[r2SCAN] Al5 Cu1 Pt1 Sr1 (Imm2): plasma energy ħω_p = 5.03 eV, Fermi velocity vF (rms) = 8.32 ×10⁵ m/s, λ × ρ0 = 17.2 ×10⁻¹⁶ Ω m², minimum plasma frequency = 4.65 eV, ħω_p (max) = 5.62 eV, ρ × λ (best axis) = 14.0 ×10⁻¹⁶ Ω m²
[r²SCAN+rVV10 shifted to the HSE06 gap] BaSrCa2S4 (Imma): zero-frequency electronic refractive index = 2.13, electronic contribution to the dielectric constant = 4.52, n(589 nm) = 2.21, birefringence in the long-wavelength limit = 0.005, refractive-index anisotropy at 589 nm = 0.007, Abbe number Vd = 17
[r2SCAN] CaRuIrGa2 (P4/nmm): crystallographic density Dx = 8.69 g/cm³
[r2SCAN] Hf3 O8 Zr1 (P-1): conduction-band effective mass = 1.70 m_0
[r²SCAN+U+rVV10 shifted to the HSE06 gap] Br8 Hg3 Mn1 (R-3m): calculated absorption onset energy minus bandgap = 0.63 eV, direct absorption edge (α = 10 μm⁻¹) = 3.74 eV, linear absorption coefficient (direct transitions, 589 nm) = 0.00 per μm, theoretical maximum power conversion efficiency of a 0.5 μm thick solar cell from direct absorption = 2.8 %
[r2SCAN] Ni1 Pd1 Te1 (Pnma): B0 = 130 GPa
[r2SCAN] Pd1 Sc6 Sn2 (P-62m): net spin moment with SOC = 3.75 μB per formula unit
[r2SCAN] O6 P2 Sr1 (P-1): average volume per atom = 14.4 Å³/atom [observed: O6 P2 Sr1 (P21/c): volume 13.76 Å³/atom (diffraction)]